Simulation summary

CdFe₂O₄ spinel ferrite by r²SCAN+rVV10 → D_calc 5.84 g/cm^3, energy relative to competing phases 59 meV per atom, cohesive energy 4.78 eV per atom; vs measured: density = 5.76 g/cm³ (spinel, X-ray density)
BePO₃F (space group P3m1) by DD-r²SCANH → DD-r2SCANH minimum direct gap minus fundamental gap 0.05 eV
Cs2NaHoF6 (space group Fm-3m) by PBE (remark: 4f moments left out) → net spin moment 0.00 μB per atom
LuCrB₄ (space group Cmmm), NSP calculation by PBE → ΔH_f -0.68 eV per atom
BaPbBiSb (space group Pmmm) by optB86b-vdW → ΔH_f -0.51 eV per atom
Sr₂YMoO₆ (space group C2/m) by r²SCAN+U → maximum local magnetic moment 0.52 Bohr magnetons, saturation magnetization 0.00 T, lowest energy among non-FM spin configurations, referenced to FM -11 meV per magnetic atom
Rb2RuSF4 (space group P4/mmm) by HSE06+D3 → D_calc 3.49 g/cm^3
Ca₂Ir₆Pt₃B₆ (space group P6/mmm) by r2SCAN → net spin moment 0.00 μB per atom
Nb₂NiC₂ (space group I4/mmm) by r2SCAN → shear modulus μ 156 GPa, Young's modulus 389 GPa
TaRuSi (space group Ima2) by r2SCAN → theoretical band gap 0.00 eV; vs measured: band gap = 0 eV (oI36, a metal, no gap)
Y₂ScC₄S (space group Immm) by r2SCAN → shear modulus μ 54 GPa, Young's modulus 141 GPa
MnU₂O₆ (space group Immm) by r²SCAN+rVV10 → theoretical band gap 0.53 eV
Ba₂BiCoO₆ (space group P4₂/mnm) by r²SCAN+U → net spin moment 0.00 μB per atom
Mn₂Be₃Ga (space group R-3m) by r2SCAN → maximum local magnetic moment 3.33 Bohr magnetons, saturation magnetization 0.00 T, abs(P(E_F)) 0.0 %, lowest energy among non-FM spin configurations, referenced to FM -91 meV per magnetic atom
CaPbTc₂O₆ (space group Pmn2₁) by r2SCAN → net spin moment 0.00 μB per atom
CrHfN (space group P4/nmm), no spin by r2SCAN → bulk modulus 264 GPa
MoB₂O₆ (space group P2) by r2SCAN → ΔH_f -2.29 eV per atom
ordered Hg₀.₅Cd₀.₅Se (space group P3₂21) by HSE06 → theoretical smallest direct gap 1.57 eV
RaCa₂Bi₂ (space group Pnma) by HSE06 → theoretical band gap 0.14 eV
CuGaSiSe₄ (space group I-4) by r²SCAN+rVV10 → shear modulus μ 28 GPa, Young's modulus 70 GPa
Tl₂BaCl₄ (space group I-42d) by r²SCAN+rVV10 → average volume per atom 29.3 A^3/atom
Ca₃AsBr₃ (space group Pm-3m) by HSE06 → theoretical smallest direct gap 2.49 eV
W6Co6C (space group Fd-3m) by r2SCAN → D_calc 15.12 g/cm^3, energy relative to competing phases 40 meV per atom, cohesive energy 6.43 eV per atom, electronic DOS g(E_F) 0.73 per eV per atom
MgZrOsSn (space group F-43m) by r2SCAN → average volume per atom 17.9 A^3/atom
V₇O₁₂ (space group P-1) by r²SCAN+U → ΔH_f -2.48 eV per atom
BaBeSi2O6 (space group P1) by r2SCAN → D_calc 4.06 g/cm^3, energy relative to competing phases 68 meV per atom, cohesive energy 6.32 eV per atom
metaboric acid (HBO₂) (space group Cc) by r²SCAN0 → theoretical smallest direct gap 10.53 eV, D_calc 2.67 g/cm^3, energy relative to competing phases 58 meV per atom; vs measured: HBO2 (cubic, P-43n): density = 2.487 g/cm³ (single crystal)
LiRh (space group P-6m2) by r2SCAN → net spin moment 0.00 μB per atom
fluorite-type PtGa₂ by PBE → bulk modulus 109 GPa
CsMnVS₄ (space group I-4) by r2SCAN → theoretical band gap 0.82 eV
indium phosphate (InPO₄) (space group I-4) by r2SCAN → average volume per atom 17.3 A^3/atom; vs measured: InPO4 (Cmcm): volume = 11.75 Å³/atom (diffraction)
Lu₆O₇S₂ (space group P-3m1) by r2SCAN → ΔH_f -3.56 eV per atom